First-principles data

Formula & Space group & System & experiment & Method & Remark & Result \\
\hline
In$_2$GaAlP$_3$Sb & Cm & +2% isotropic strain within the (001) plane & - & PET-OMAD-S (machine-learned potential) & - & volume 25.1 Å³/atom \\
LiNbO3-type zinc metagermanate & - & - & - & hybrid DFT (HSE06) & - & formation energy -1.57 eV/atom \\
RbLiGeF$_6$ & P312 & strained +2.4% in shear between [0001] and [1$\bar{1}$00] & - & DFT (PBEsol) & - & lowest optical phonon at the zone centre (negative if imaginary) 59.96 cm⁻¹; mean electronic relative permittivity 1.938; long-wavelength refractive index (mean over directions) 1.392 \\
CaGa$_2$S$_2$Te$_2$ & C2 & - & - & DFT (PBEsol) & - & static dielectric constant 12.2 \\
Ba$_3$SrI$_4$Br$_4$ & Pm & - & - & r2SCAN+D3(BJ) & doubtful: it includes the strain energy of another functional's geometry & energy of mixing from BaIBr and SrIBr in the Pnma structure 3.694 meV/atom \\
CdZn$_3$O$_4$ & Amm2 & - & CdZn3O4 (alloy, P63mc): band gap = 2.46 eV (film, near-band-edge luminescence) & WC & - & calculated smallest direct gap 0.283 eV \\
NbAu$_6$Ga & P4/mmm & - & - & MACE-MPA-0 (machine-learned potential) & - & lowest optical phonon at the zone centre (negative if imaginary) 38.36 cm⁻¹ \\
nickel monoaluminide (NiAl) & P6/mmm & - & - & hybrid DFT (HSE06) & - & lowest optical phonon at the zone centre (negative if imaginary) 139.0 cm⁻¹ \\
beta-selenium dioxide & Pmc2$_1$ & -1.6% isotropic strain within the (001) plane & - & HSE06+D3(BJ) & - & calculated band gap 5.36 eV \\
Mg3CdSe4 & R-3m & - & - & DFT (r2SCAN) & - & long-wavelength refractive index (mean over directions) 2.555 \\
1T-silicon ditelluride & - & -1.2% isotropic strain within the (0001) plane & - & r2SCAN+rVV10 & - & calculated band gap 0.00 eV \\
SrCaI$_2$Br$_2$ & P$\bar{1}$ & - & - & HSE12 & - & calculated smallest direct gap 4.729 eV \\